First-principles data

GFN1-xTB (tight binding) run on orthorhombic Nb11Os (Immm) (remark: without LO-TO splitting) finished: maximum zone-center phonon frequency (no LO-TO splitting) = 196 1/cm
r²SCAN run on rhombohedral Ba2MgB2O6 (R-3m) finished: unit-cell edge length a = 5.350 angstrom, cell parameter along the c axis = 16.53 angstrom, density = 5.064 g cm⁻³, average distance from each atom to its closest neighbor = 1.700 angstrom [observed: a = 5.343, c = 16.52 Å (X-ray diffraction)]